trigonal In2AlN3 in No. 164, +4.5% shear strain between [0001] and [11-20] by GW (G₀W₀@PBEsol) => calculated Eg 1.93 eV
L12 LuPt3 in No. 221 by r2SCAN => calculated Eg 0.00 eV
zincblende ZnS in No. 216, at 2.5 GPa by PBEsol => calculated Eg 2.22 eV; vs lab value: ZnS (sphalerite, F-43m) at ambient pressure: band gap 3.6 eV (at Γ)
cubic VNb in No. 221, on the lattice of VMn by PBEsol => calculated Eg 0.00 eV
orthorhombic TaWSi4 in No. 65 by r2SCAN => calculated Eg 0.00 eV
rutile SnO2, -2% biaxial strain in the (001) plane by HSE06+D3(BJ) => calculated Eg 2.97 eV; vs lab value: SnO2 (P42/mnm): band gap 3.5 eV (n-type electrode)
beta-HgS in No. 216, on the lattice of CdS by PBE0 => calculated Eg 1.19 eV; vs lab value: HgS (F-43m): optical gap 0.54 eV (film, absorption edge from transmission and reflection)
trigonal AlBNP in No. 156 by GW (G₀W₀@PBE) => calculated Eg 2.10 eV
cubic MgPb3S4 in No. 221 by PBEsol => calculated Eg 0.00 eV
layered LiRhO2, -1% biaxial strain in the (0001) plane by LDA => calculated Eg 1.35 eV
trigonal ScAlNAs in No. 156, on the lattice of GaAlNAs by PBEsol (remark: doubtful: the gap is so narrow that the bands may be crossed or inverted) => calculated Eg 0.02 eV
tetragonal LiZnPS4 in No. 82 by LDA => calculated Eg 2.50 eV; vs lab value: band gap 3.38 eV (powder, optical gap)
rhombohedral GeSiC2 in No. 160, +2% biaxial strain in the (0001) plane by PBE0@PBE => calculated Eg 1.91 eV
trigonal YScN2 in No. 156, on the lattice of YAlN2 by LDA => calculated Eg 2.56 eV
tetragonal ZrO2, +2% biaxial strain in the (001) plane by GW (G₀W₀@PBE) => calculated Eg 5.08 eV; vs lab value: unstrained ZrO2 (tetragonal, P42/nmc): band gap 5.8 eV
cubic ZnCd3S4 in No. 215 by PBE => calculated Eg 1.21 eV